Calculated properties

According to DFT (LDA), cubic NbNaO$_{3}$ has a ρ$_{calc}$ of 4.600 g/cm3, a mean distance to the closest neighbouring atom of 2.110 Å, a lattice parameter along the a axis of 3.897 Å and an average of the 6 shortest interatomic distances from the Nb site of 1.948 Å. When it is measured, a = 3.942 Å (cubic perovskite). When NbNaO3 (lueshite, Pbcm) is measured, the density is 4.44 g/cm³.
According to DFT-PBEsol, hexagonal La$_{2}$O$_{3}$ has a shear modulus (VRH average) of 43.67 GPa, a polycrystalline Young's modulus (Hill) of 117.2 GPa, a C$_{11}$ of 216.0 GPa, a C$_{12}$ of 130.7 GPa and a C$_{13}$ of 86.42 GPa.
According to DFT-PBE, Ni$_{6}$PtMn (P4/mmm) (20 GPa) has a dilatation ΔV/V of -8.470 %.
According to DFT-PBE, VHf2NbO8 (Cmm2) (remark: doubtful: it includes the strain energy of another functional's geometry) has an enthalpy of formation of -2.92 eV per atom.
At the DFT (r2SCAN) level, TaAlO$_{4}$ (P$\bar{4}$m2) (16 GPa) (remark: doubtful) shows an electron effective mass of 0.88 m₀.
According to DFT-PBE, TaZn2 (Fd-3m) has a density of states at the Fermi level of 0.388 states/eV per atom.
At the DFT-PBE level, TaNbC2 (P-6) (at 8 GPa) shows a calculated energy band gap of 0.00 eV.
According to rigid-ion Morse (force field), TiZrBa$_{2}$O$_{6}$ (P4/mmm) (biaxially strained by +2% in the (110) plane) has a cell volume per atom of 14.2 Å3/atom.
At the r2SCAN+rVV10 level, VScBr$_{6}$ (P$\bar{3}$1m) shows a magnetic moment per atom of 0.25 μ_B/atom.
According to DFT-PBE, beta-Ga$_{2}$O$_{3}$ (biaxially strained by +3% in the (001) plane, cell otherwise fixed) has a mean distance to the closest neighbouring atom of 1.914 Å, a minimum distance from Ga to its nearest neighbors of 1.877 Å and a maximum first-shell bond length around gallium of 2.161 Å.
According to DFT-PBE, BiAuSr (P6$_{3}$/mmc) (biaxially strained by +0.5% in the (10$\bar{1}$0) plane) has an energy difference ΔE with respect to the unstrained lattice of 0.261 meV/atom and a ⟨σ$_{∥}$⟩ (tension positive) of 0.330 GPa.
According to PET-OMat-S (machine-learned potential), Ga (I$\bar{4}$3d) (+0.8% uniaxial deformation along [111]) has a cell volume per atom of 18.9 Å3/atom. Measurements on unstrained Ga (Cmcm) find a volume of 18.68 Å³/atom (257 K, diffraction).